Calculated properties

## tetragonal ordered Hf0.5Zr0.5GeO4 (I-4, tetragonal), +0.75% (001) biaxial strain
DFT (PBEsol) results
electron effective mass: 0.86 electron masses

## Hf3WSi8 (Amm2), on the lattice of Ti3WSi8
r²SCAN+D3(BJ)-ATM results
density of states within about 0.4 eV of the Fermi level: 0.333 states/eV per atom

## monoclinic ordered PtGe0.125Si0.875 (Pm, monoclinic), +1.5% (100) biaxial strain
DFT (PBEsol) results
lattice constant a: 5.525 Å
lattice constant b: 7.347 Å
lattice constant c: 6.023 Å
density: 12.43 g/cm³
mean distance to the nearest neighbour: 2.425 Å
shortest distance from Pt to its first shell of neighbours: 2.405 Å

## orthorhombic MgTiPBr (Pmm2, orthorhombic)
DFT (PBEsol) results
volume: 25 Å³ per atom

## cubic perovskite KNiF3 (Pm-3m, cubic), -0.75% (001) biaxial strain
DFT (r2SCAN) results
remark: not the ground state
largest spin moment on one atom: 1.799 μB
energy relative to the unstrained cell: 1.131 meV/atom
mean in-plane stress, positive in tension: -1.447 GPa
lab value: unstrained KNiF3 (cubic, Pm-3m): ordered moment 2.2 μB (for Ni, 4.2 K)

## trigonal Mg2AsI (P3m1, trigonal)
PW91 results
formation energy: -0.9 eV per atom

## trigonal ordered ZnS0.5Se0.5 (P3m1, trigonal), +1.2% (0001) biaxial strain
HSE06@PBE results
calculated band gap: 2.5 eV

## tetragonal Sr2TiPbO6 (P4/mmm, tetragonal)
SCAN results
remark: doubtful
hole mass (harmonic mean over directions): 0.508 m_e

## HfTi3O8 (C2/m)
hybrid DFT (HSE06) results
calculated smallest direct gap: 3.412 eV

## monoclinic TiV3O8 (Cm, monoclinic), -3.6% (001) biaxial strain
PET-OMat-S (machine-learned potential) results
volume: 12 Å³ per atom

## rhombohedral PtAu (R-3m, rhombohedral)
DFT (PBE) results
density of states within about 0.2 eV of the Fermi level: 0.592 states/eV per atom
mean Fermi velocity: 6.293 10⁵ m/s

## hexagonal Sc6CoTe2 (P-62m, hexagonal)
DFT (PBEsol) results
density: 5.172 g/cm³
mean distance to the nearest neighbour: 2.806 Å
lattice constant a: 7.652 Å
lattice constant c: 3.697 Å
mean distance from the Co site to its 6 nearest neighbours: 2.580 Å
lab value: a = 7.718 Å (polycrystal, 295 K, powder X-ray diffraction)

## PbSnSe2 (Pmm2)
PET-MAD-S 1.6 (machine-learned potential) results
volume: 29 Å³ per atom

## alpha′-Ag3In
DFT (LDA) results
density of states within about 0.2 eV of the Fermi level: 0.280 states/eV per atom

## monoclinic Zr2TaMoC4 (C2/m, monoclinic)
PET-OMat-S (machine-learned potential) results
remark: without LO-TO splitting
highest zone-center phonon: 687 cm⁻¹

## Li2GaAlO4 (Pc)
DFT (PBE) results
remark: doubtful: it includes the strain energy of another functional's geometry
formation energy: -2.4 eV per atom